First-principles data

1. Ag1 C2 Zn1 Zr1 [I-4m2, No. 119], at 1.5 GPa: r2SCAN N(E) within ~0.2 eV of EF 0.404 states/eV per atom
2. Mo3Ni3Ge2Si [P-6]: PBEsol mass density 9.045 g cm⁻³, mean nearest-neighbour distance 2.378 Å, length of lattice vector a 5.973 Å, cell length c 3.787 Å, ⟨dNN⟩ (Ni site, 12-fold coordination) 2.633 Å
3. Li2TaNbO6 [R-3], -1.5% uniaxial strain along [11-20]: HSE06@PBE computed Eg (direct) 4.858 eV
4. Al1 Ga1 Sc2 [Cmmm, No. 65], +1.6% biaxial strain in the (100) plane: PBE maximum first-shell bond length around gallium 3.195 Å, ε⊥ (normal to the (100) plane) -1.359 %
5. Ge1 O8 Si3 [C2/m, No. 12], +1% uniaxial strain along [001]: HSE06 computed Eg (direct) 5.784 eV
6. Bi1 O3 Tl1 [Pbcm, No. 57]: r2SCAN (remark: without LO-TO splitting) highest phonon wavenumber at q = 0 (without LO–TO splitting) 702 1/cm
7. Sr2HfPbO6 [P4/mmm]: WC CBM effective mass 0.20 m_e
8. Al1 Fe3 Ni3 Sb1 [Amm2, No. 38], -0.75% biaxial strain in the (001) plane: PBEsol mean atomic volume 12 Å^3/atom
9. InAl [R-3m]: PBEsol (remark: doubtful: the k-mesh, or the interpolation on it, may be too coarse) N(E) within ~0.2 eV of EF 0.435 states/eV per atom, mean magnitude of the group velocity on the Fermi surface 13.68 10⁵ m/s
10. Al1 In1 O3 [R32, No. 155]: HSE06@PBE computed VBM–CBM gap 3.9 eV
11. Co2 Ta1 [Fd-3m, No. 227]: r2SCAN (remark: doubtful) mean atomic volume 13 Å^3/atom [expt.: volume 12.59 Å³/atom (diffraction)]
12. SnSi5 [Imm2], at 1.5 GPa: GFN1-xTB (tight binding) (remark: without LO-TO splitting) highest phonon wavenumber at q = 0 (without LO–TO splitting) 493 1/cm
13. cesium sodium indium chloride [P4/mmm, No. 123], at 8 GPa: PBEsol mean atomic volume 24 Å^3/atom
14. Hf2 N6 Ti3 V1 [Cm, No. 8], +1% uniaxial strain along [001]: PBE N(E) within ~0.4 eV of EF 0.402 states/eV per atom
15. In2 S1 Te1 [Fmmm, No. 69], +1.6% uniaxial strain along [001]: PET-MAD-S 1.6 (machine-learned potential) mean atomic volume 30 Å^3/atom
16. Pt1 Ru2 [P63/mmc, No. 194]: PBEsol computed VBM–CBM gap 0.0 eV
17. Ag1 H2 Na1 O2 [P21212, No. 18], +3% uniaxial strain along [100]: mBJ computed Eg (direct) 3.112 eV
18. Al3 Cr1 O6 [R3, No. 146], at 1.5 GPa: PBE+U magnetization M 0.3 μB/atom
19. Co2 F1 N1 [P-4m2, No. 115]: r2SCAN (remark: doubtful: it includes the strain energy of another functional's geometry) formation enthalpy -0.4 eV/atom
20. Zr2Ag [I4/mmm]: MEAM (force field) mean atomic volume 21 Å^3/atom [expt.: volume 21.08 Å³/atom (diffraction)]
21. Al1 Ga1 N2 [P3m1, No. 156], P3m1 order with 50% unlike pairs: PBE length of lattice vector a 3.172 Å, cell length c 15.43 Å, mass density 4.623 g cm⁻³, mean nearest-neighbour distance 1.922 Å
22. Ga1 In1 N2 [P-4m2, No. 115]: TPSS (remark: doubtful: the gap is so narrow that the bands may be crossed or inverted) computed VBM–CBM gap 0.1 eV [expt.: In0.5Ga0.5N (alloy, wurtzite, P63mc): band gap 1.75 eV (film, 295 K, optical absorption)]
23. Fe3Co2Pt [P4/mmm]: PET-OMat-S (machine-learned potential) mean atomic volume 12 Å^3/atom
24. As3 Ga5 In1 P3 [Cm, No. 8], -0.75% biaxial strain in the (001) plane: PBEsol computed Eg (direct) 0.654 eV